Compound	Symmetry	Case	Functional	Volume [Å^3/atom]	lab value
VAuS2	R-3m	-	r2SCAN meta-GGA	17.1	VAuS2 (P63/mmc): volume 16.49 Å³/atom (diffraction)
FeCo3Zn4	P4/mmm	-1.5% biaxial strain in the (001) plane	r2SCAN meta-GGA	12.1	-
IrRuLaAsP	C222	-	HSE06 hybrid DFT	18.4	-
Sn3InAg4Ba2	P-4m2	-	vdW-DF-cx	25.9	-
Ti3YN4	P6_3/mmc	-	GFN1-xTB (tight binding)	9.9	-
InFe3	P6_3/mmc	-	DFT (PBEsol)	13.3	-
WNbCr2N4	P3m1	under biaxial strain of +1.6% in the (0001) plane	r2SCAN meta-GGA	11.4	-
gamma-tellurium dioxide	-	-	HSE06 hybrid DFT	16.4	volume 15.23 Å³/atom (diffraction)